Simulation summary

Formula & Symmetry & System & Functional & Result & lab value \\
\hline
monoclinic Cu2GeS3 & Cc & - & GW (G₀W₀@r2SCAN) & theoretical smallest direct gap 1.02 eV; theoretical E_gap with SO coupling 1.02 eV; theoretical minimum direct band gap with spin-orbit coupling 1.02 eV & band gap = 1.59 eV (exciton photoluminescence) \\
geikielite (TiMgO3) & - & r2SCAN-optimized structure & G₀W₀@r2SCAN & theoretical smallest direct gap 5.73 eV & band gap = 3.7 eV (298 K) \\
orthorhombic AlLaBaO4 & P212121 & - & GW (G₀W₀@r2SCAN) & theoretical smallest direct gap 6.77 eV; theoretical E_gap with SO coupling 6.76 eV; theoretical minimum direct band gap with spin-orbit coupling 6.76 eV & - \\
jeppeite (Ti6K2O13) & - & r2SCAN-optimized structure & evGW0 & theoretical smallest direct gap 5.05 eV & band gap = 3.5 eV (powder) \\